Computed values

| formula | space group | system | method | remark | volume per atom [Å^3/atom] | measured |
|---|---|---|---|---|---|---|
| Ta$_{2}$Mo$_{5}$ | C2/m | - | DFT (PBEsol) | - | 15.9 | - |
| CuAl2-type FeGe$_{2}$ | - | under uniaxial strain of +1.5% in the [001] direction | LAK | - | 15.6 | - |
| Sr$_{2}$RuCuZn$_{6}$ | C2/m | +2% equibiaxial strain in (001) | PET-OMat-S (machine-learned potential) | - | 21.6 | - |
| HfTaS3Se | No. 8 | - | rev-vdW-DF2 | - | 21.1 | - |
| ScV2 | P6/mmm | - | SevenNet-l3i5 (machine-learned potential) | - | 16.7 | - |
| BeAg2SiTeSe3 | P1, No. 1 | - | PET-MAD-S 1.6 (machine-learned potential) | - | 23.7 | - |
| orthorhombic Ti$_{3}$Sn | - | at 12 GPa | PET-OMAD-S (machine-learned potential) | doubtful: it relaxed to a cell whose proportions differ from the given one's by over 8% | 15.9 | - |
| MgLi2SiS4 | Aem2 | - | PET-MAD-S 1.6 (machine-learned potential) | - | 20.5 | - |
| Bi$_{2}$SbTe$_{3}$ | P$\bar{3}$m1 | under uniaxial strain of -4.5% in the [0001] direction | r2SCAN+D3(BJ) | - | 33.3 | - |
| ilmenite-type LiNbO$_{3}$ | R$\bar{3}$ | - | HSE06 hybrid DFT | - | 11.1 | volume = 11.26 Å³/atom (diffraction) |
| TiNi$_{2}$Pt | P4/mmm | -3% equibiaxial strain in (001) | r2SCAN meta-GGA | - | 12.3 | - |
| ordered In$_{0.8}$Al$_{0.2}$Sb | R$\bar{3}$m | - | HSE06 hybrid DFT | - | 27.0 | - |
| Ta4VMn5 | P4/mmm | - | HSE06 hybrid DFT | - | 13.6 | - |
| La$_{2}$Co$_{2}$NiPt | Pmma | 0% unlike-species pairs, Pmma ordering | r2SCAN meta-GGA | - | 20.5 | - |
| In$_{2}$Ga$_{2}$ZnCuO$_{8}$ | Pm | under uniaxial strain of +2% in the [010] direction | r2SCAN meta-GGA | - | 11.7 | - |
| In3Se2 | R-3m | - | DFT (PBEsol) | - | 25.9 | - |
| In2Ga2N3As | P3m1 | - | DFT (PBEsol) | - | 16.0 | - |
| HfNi2Si2 | I4/mmm | -1% uniaxial strain along [110] | PET-OMAD-S (machine-learned potential) | - | 13.2 | - |
| Hf$_{4}$Ni$_{3}$Zn | P4/mmm | - | HSE03+SOC | - | 16.5 | - |
| Au2HgGeTe2S2 | C2 | - | DFT (PBEsol) | - | 26.0 | - |
| NaBaCdAs | P4/nmm | - | DFT (PBEsol) | - | 28.8 | - |
| CoVO$_{4}$ | Cmmm | +2% equibiaxial strain in (100) | DFT (PBEsol) | - | 9.3 | - |
| CsLaOTe | R3m | - | SevenNet-0 (machine-learned potential) | - | 31.8 | - |
| Mg$_{2}$SiS$_{4}$ | P$\bar{3}$m1 | - | r2SCAN meta-GGA | - | 19.9 | - |